Calculated properties

PdTa₂O₆ (palladium tantalum oxide) (P4₂/mnm, no. 136) / vdW-DF3-opt1 / DOS within ~0.4 eV of EF: 0.479 states/eV per atom
Cs2BiSbO4 (C2) / DFT-r2SCAN / theoretical density: 5.646 g/cm³ / average nearest-neighbor distance: 2.266 angstrom / lattice constant a: 8.232 angstrom / b-axis length: 9.677 angstrom / lattice constant c: 5.780 angstrom / angle β between the conventional lattice vectors a and c: 122.4 deg
CdZn3O4 (R-3m) / DFT-PBEsol / elastic Debye temperature θD: 437.1 K
Li₂MgNa₂Te₄Zn (Cm, no. 8) / PBE0 / theoretical direct gap Eg,dir: 2.683 eV
Nb7Sn (I4/mmm) / LDA (VWN) / DOS within ~0.2 eV of EF: 1.166 states/eV per atom
La₃TiAl₂O₉ (lanthanum titanium aluminum oxide) (P3̄m1, no. 164) / MACE-MPA-0 (machine-learned potential) / formation energy from the elements: -3.43 eV/atom
NaSr₂Fe₂N₃ (sodium strontium iron nitride) (C2/c, no. 15), -3% uniaxial strain along [100] / DFT-HSE06 / theoretical band gap Eg: 1.71 eV
Sn2NbPbO6 (P4mm), on the lattice of Sn2TiPbO6 / DFT (LDA) / DOS within ~0.2 eV of EF: 0.183 states/eV per atom
Sb₃Te₄ (P6₃/m, no. 176) / DFT-HSE06 / DOS within ~0.4 eV of EF: 0.438 states/eV per atom
Cu₂Se₂TeTi (Imm2, no. 44), -1.5% biaxial strain in the (001) plane / DFT-r2SCAN / conduction-band effective mass: 1.29 m0
AlCl₄Cs₂F₄Sc (I4/mmm, no. 139) / DFT-r2SCAN / formation energy from the elements: -3.02 eV/atom
intermetallic Ta₄RhNi (I422, no. 97) / HSE12s / DOS within ~0.2 eV of EF: 0.642 states/eV per atom
C₄HfMoSi₂ (P3m1, no. 156) / DFT-PBEsol / volume per atom: 12.2 Å3/atom
Na2LaYTe4 (P2/m) / TASK / theoretical direct gap Eg,dir: 2.453 eV
α-Ti3Au (Pm-3m) / DFT-r2SCAN / theoretical band gap Eg: 0.00 eV [experiment: Ti3Au (A15, Pm-3n): band gap = 0 eV (a metal, no gap)]
C₅H₄N₂O₃Te₂ (P1̄, no. 2) / r2SCAN+D3(BJ) / theoretical density: 2.992 g/cm³ / average nearest-neighbor distance: 1.274 angstrom / lattice constant a: 6.295 angstrom / b-axis length: 8.158 angstrom / lattice constant c: 9.908 angstrom / average nearest-neighbor distance at the 2-coordinate Te site: 2.126 angstrom
rhombohedral double perovskite La₂MnNiO₆ / DFT-r2SCAN / formation energy from the elements: -2.89 eV/atom
KAlTe₂ (potassium aluminum telluride) (P4₂/m, no. 84), +3% biaxial strain in the (001) plane / DFT-PBEsol / theoretical band gap Eg: 1.90 eV
Mo₂S₅Te₃Zr₂ (P3m1, no. 156), on the lattice of Mo2W2S5Te3 / rVV10 / DOS within ~0.4 eV of EF: 0.419 states/eV per atom / spin polarization near the Fermi level: 9.27 % / max. atomic spin moment ms: 0.185 μB
intermetallic HfPt₂ (I4/mmm, no. 139) / DFT-PBEsol / C13: 168.9 GPa / C33: 332.0 GPa / C44: 76.96 GPa / ν (Hill average): 0.396
tin diselenide (P2₁/c, no. 14) / rev-vdW-DF2 / volume per atom: 30.2 Å3/atom [experiment: SnSe2 (P-3m1): volume = 25.74 Å³/atom (diffraction)]
C6H4ClNO (P21), at 0.5 GPa / r2SCAN+D3(BJ) (remark: doubtful) / hole effective mass (harmonic mean over directions): 6.220 m0
Ca2VInAl2S8 (P-42m) / B1WC / theoretical band gap Eg: 2.17 eV
NaInSe2 (I-42d) / SCAN0 / theoretical band gap Eg: 3.24 eV
potassium magnesium chloride (Pm3̄m, no. 221) / DFT-PBEsol / VRH shear modulus G: 19.94 GPa / polycrystalline Young's modulus (Hill): 50.19 GPa / C11: 65.84 GPa / C12: 18.96 GPa / C44: 17.90 GPa
Hf₂O₈SiTi (P2/m, no. 10), at 6 GPa / DFT-r2SCAN / lattice constant a: 4.561 angstrom / b-axis length: 3.017 angstrom / lattice constant c: 9.168 angstrom / theoretical density: 7.386 g/cm³ / average nearest-neighbor distance: 1.897 angstrom / min. Hf–1NN distance: 2.011 angstrom
SrMnP (strontium manganese phosphide) (P4/nmm, no. 129), at 1.5 GPa / DFT-PBEsol / volume per atom: 20.8 Å3/atom
ScNbO4 (I41/amd) / WC / volume per atom: 12.9 Å3/atom
SrZnBiSb (strontium zinc bismuth antimonide) (I4/mmm, no. 139) / DFT-r2SCAN / volume per atom: 29.1 Å3/atom
HfIrFeB₂ (hafnium iridium iron boride) (I4̄m2, no. 119) / DFT-HSE06 / lowest optical-branch frequency at the BZ center (negative for an imaginary mode): 134.9 cm-1
Ge₇HfN₈O₄ (Imm2, no. 44) / DFT-HSE06 / theoretical direct gap Eg,dir: 1.183 eV
Y4RuNi3 (I4/mmm) / DFT-HSE06 / DOS within ~0.4 eV of EF: 0.481 states/eV per atom